DFT results

When Cu3Zn2Al5 in Cm is calculated with DFT (LDA), the volume is 14.0 Å³ per atom.
When SnO in Cmce is calculated with DFT (LDA), the volume is 16.8 Å³ per atom. When SnO (P4/nmm) is measured, the volume is 18.13 Å³/atom (296 K, diffraction).
We ran GFN1-xTB (tight binding) on PdNi3Si4 in Pm (-3% biaxial strain in the (001) plane) (remark: doubtful: it relaxed to a cell whose proportions differ from the given one's by over 8%) and found that its volume is 14.2 Å³ per atom.
We ran DFT-PBEsol on CdS in #186 (P63mc before relaxation) and found that its volume is 24.8 Å³ per atom. Experiment gives CdS (F-43m) a volume of 24.81 Å³/atom (diffraction).
We ran DFT-PBE on PdNi3Pt2Si2 in Pm and found that its volume is 13.0 Å³ per atom.
We ran PET-OMAD-S (machine-learned potential) on VHfTaC3 in P3m1 (+1% biaxial strain in the (0001) plane) and found that its volume is 10.7 Å³ per atom.
We ran PET-OMat-S (machine-learned potential) on Sc2RuFeO6 in #146 and found that its volume is 11.3 Å³ per atom.
We ran DFT-r2SCAN on Ru2Rh in #63 (under biaxial strain of -2% in the (100) plane) and found that its volume is 13.3 Å³ per atom.
When ordered Ga0.5Al0.5N in #156 (P3m1 ordering, 12% unlike pairs) is calculated with PET-OMAD-S (machine-learned potential), the volume is 10.9 Å³ per atom.
When VNbO4 in #113 (magnetic ordering: ferromagnetic) is calculated with DFT-PBE, the volume is 11.1 Å³ per atom.
When B1 NaBr is calculated with PET-OMAD-S (machine-learned potential), the volume is 26.1 Å³ per atom. Experimentally, it has a volume of 26.64 Å³/atom (diffraction).
We ran MACE-MPA-0 (machine-learned potential) on Pb2TiHfO6 in #107 and found that its volume is 13.8 Å³ per atom.
We ran DFT-r2SCAN on PbSc2B2O7 in #155 and found that its volume is 16.8 Å³ per atom.
We ran DFT (LDA) on YSbO4 in #141 and found that its volume is 14.2 Å³ per atom.
We ran revPBE+D3(BJ) on PbCdSSe in #160 (1 GPa) and found that its volume is 23.5 Å³ per atom.
We ran PET-OMAD-S (machine-learned potential) on MoB in #141 (under biaxial strain of +3% in the (100) plane) and found that its volume is 10.6 Å³ per atom. Measurements on unstrained MoB (I41/amd) find a volume of 10.23 Å³/atom (diffraction).